Crystal; Symmetry; System; Functional; Remark; Result; observed
RuIrO4; Cmmm; +3% uniaxial strain along [010], other dimensions held; rSCAN; -; "near-Fermi-level density of states (DOS, window half-width ≈ 0.2 eV) 0.470 states/eV per atom; E_strain 13.71 meV/atom; uniaxial stress (tension positive) 13.90 GPa"; -
AuCuIn2Sn4; P3m1; -; revTPSS; doubtful; near-Fermi-level density of states (DOS, window half-width ≈ 0.2 eV) 0.384 states/eV per atom; -
CrRuTe; Cmcm; at 4 GPa; rVV10; -; near-Fermi-level density of states (DOS, window half-width ≈ 0.2 eV) 1.125 states/eV per atom; -
VRhCoIr; Pmmm; -; PBEsol+SOC; -; near-Fermi-level density of states (DOS, window half-width ≈ 0.2 eV) 0.630 states/eV per atom; -
post-perovskite Fe2O3; Cmcm; +1.2% biaxial strain in the (010) plane; DFT-PBEsol; -; "near-Fermi-level density of states (DOS, window half-width ≈ 0.2 eV) 0.898 states/eV per atom; degree of spin polarisation around EF -94.45 %; maximum local spin moment 3.721 μB"; unstrained Fe2O3 (α, R-3c): ordered moment 4.9 μB (for Fe)
AuSbSe; C2/m; at 6 GPa; hybrid DFT (HSE06); -; near-Fermi-level density of states (DOS, window half-width ≈ 0.2 eV) 0.225 states/eV per atom; -
MnCo3; P-6m2; -; HSE12s; -; "near-Fermi-level density of states (DOS, window half-width ≈ 0.2 eV) 0.330 states/eV per atom; degree of spin polarisation around EF -41.04 %; maximum local spin moment 3.759 μB"; Co0.75Mn0.25 (alloy, Fm-3m): ordered moment 0.6 μB (for Co, average moment)
Co2FeSi; Fm-3m; -1.5% uniaxial strain along [111]; MGGAC; -; "near-Fermi-level density of states (DOS, window half-width ≈ 0.2 eV) 0.174 states/eV per atom; mean Fermi velocity ⟨vF⟩ 9.051 10⁵ m/s; degree of spin polarisation around EF 60.10 %; maximum local spin moment 3.121 μB"; unstrained Co2FeSi (L2_1 full Heusler, Fm-3m): ordered moment 2.6 μB (for Fe, 300 K, XMCD at L2)
FePt2Ni6; C2/m; -; DFT-PBEsol; -; "near-Fermi-level density of states (DOS, window half-width ≈ 0.2 eV) 1.185 states/eV per atom; degree of spin polarisation around EF -53.48 %; maximum local spin moment 2.870 μB"; -
RuZrVN2; R3m; on the lattice of RuZrNbN2; DFT (r2SCAN); -; "near-Fermi-level density of states (DOS, window half-width ≈ 0.2 eV) 0.487 states/eV per atom; degree of spin polarisation around EF 5.49 %; maximum local spin moment 1.980 μB"; -
Rh2CoGe; I4/mmm; -; DFT-PBEsol; -; "near-Fermi-level density of states (DOS, window half-width ≈ 0.2 eV) 1.008 states/eV per atom; mean Fermi velocity ⟨vF⟩ 2.663 10⁵ m/s; degree of spin polarisation around EF -39.86 %; maximum local spin moment 1.607 μB; magnetocrystalline anisotropy per atom (positive favours an easy axis over an easy plane) -0.164 meV/atom; MAE per unit volume (positive for easy-axis anisotropy) -2.053 MJ/m³"; -
Au3Cu; Pmmn; +0.8% biaxial strain in the (001) plane; DFT (r2SCAN); -; "near-Fermi-level density of states (DOS, window half-width ≈ 0.2 eV) 0.296 states/eV per atom; E_strain 1.161 meV/atom; average in-plane stress (σxx + σyy)/2 (tensile > 0) 1.166 GPa"; -